First-principles data

Task: estimate the HSE06 result for alpha-Li2IrO3 [C2/m].
Answer: calculated least direct gap 1.55 eV and calculated band gap with spin-orbit coupling 1.44 eV
In the lab, it shows a band gap of 0.34 eV (optical conductivity onset).

Q: What does r2SCAN give for cubic MnNiAl2 [Fm-3m] (ISPIN = 1)?
A: The energy of formation is -0.31 eV/atom.

Task: estimate the r2SCAN result for cubic Ca3InO (100) [Pm-3m].
Answer: adsorption energy of whole N2 in r2SCAN -1.08 eV

Q: What does r²SCAN+rVV10 give for SnNb2O6 [C2/c]?
A: The volume is 12.8 Å³/atom.
Experiment gives it a volume of 12.87 Å³/atom (diffraction).

Q: What does r²SCAN+DMFT at 600 K with a fixed double counting give for tetragonal Mn5GeB2 [I4/mcm] (double counting: fixed, kelvin: 600)?
A: The magnetic ions' share of the states at the poorer edge of the gap by DMFT, taken as 0 if there is no gap or a wide band sets it is 0.00 %.

Q: What does r²SCAN+rVV10 give for monoclinic Rb7Ce3GdMnS12 [C2] (remark: the magnetic order is undecided)?
A: The largest atomic moment is 6.98 μB, the magnetisation is 0.21 T and the lead of parallel spins over the best other order is 0.0 meV per magnetic atom.

Task: estimate the r2SCAN result for trigonal Ag4InNbS6 [P3].
Answer: density 5.44 g/cm³, energy above competing phases 77 meV/atom and cohesive energy 3.66 eV/atom

Q: What does r2SCAN give for trigonal CoTe [P-3m1]?
A: The calculated band gap is 0.00 eV.

Task: estimate the r2SCAN result for orthorhombic NiTe2 [Pnnm].
Answer: net moment 0.00 μB/atom

Q: What does r²SCAN+D4 give for rhombohedral CuTe (0001) [R-3m]?
A: The work function is 5.67 eV.

Q: What does r2SCAN give for tetragonal FePtAl2 (111) [P4/mmm] (slab: large)?
A: The adsorption energy of C by r2SCAN is 2.28 eV, the adsorption energy of O by r2SCAN is -1.51 eV and the adsorption energy of C less that of O by r2SCAN is 3.79 eV.

Q: What does r2SCAN give for tetragonal Sr2Ni2BN3 [P4/mmm]?
A: The shear modulus is 25 GPa and the Young's modulus is 69 GPa.

Task: estimate the r2SCAN result for orthorhombic LaIrS3 [Pnma].
Answer: density 7.21 g/cm³, energy above competing phases 11 meV/atom and cohesive energy 5.48 eV/atom

Task: estimate the r²SCAN+rVV10 result for monoclinic OsSbS [P21/c].
Answer: volume 18.5 Å³/atom

Q: What does r²SCAN+rVV10 give for rhombohedral ordered CsIn0.5Ga0.5F3 [R-3m]?
A: The volume is 20.1 Å³/atom.

Task: estimate the vdW-DF-cx result for K2Na4Sr12O15 [P-3m1].
Answer: calculated least direct gap 0.18 eV

Task: estimate the r2SCAN result for rhombohedral CaHf(BO3)2 [R-3].
Answer: density 4.98 g/cm³, energy above competing phases -4 meV/atom and cohesive energy 6.97 eV/atom

Q: What does r2SCAN give for rhombohedral CoNi (01-18) [R-3m]?
A: The work function is 4.70 eV.

Q: What does HSE06 give for monoclinic Ca3TeO6 [P21/c]?
A: The volume is 13.0 Å³/atom.

Q: What does r2SCAN give for orthorhombic Zr4CAs (131) [Cmc21]?
A: The surface energy is 1.65 J/m2.

Task: estimate the r2SCAN result for trigonal SbSiAs4Te3 (0001) [P-3].
Answer: surface energy 0.03 J/m2

Task: estimate the r2SCAN result for tetragonal Ni7ZnP2 [I4/mmm].
Answer: bulk modulus 199 GPa

Task: estimate the r2SCAN result for the (201) surface of orthorhombic Fe3B [Pnma].
Answer: surface energy 2.69 J/m2

Q: What does the study of adsorption in HSE06+D4 (starting from r²SCAN+rVV10's structures) give for monoclinic CoRh2S4 (100) [C2/m]?
A: The adsorption energy of H by HSE06+D4 is -1.07 eV, the adsorption energy of S by HSE06+D4 is -1.08 eV and the adsorption energy of H less that of S by HSE06+D4 is 0.01 eV.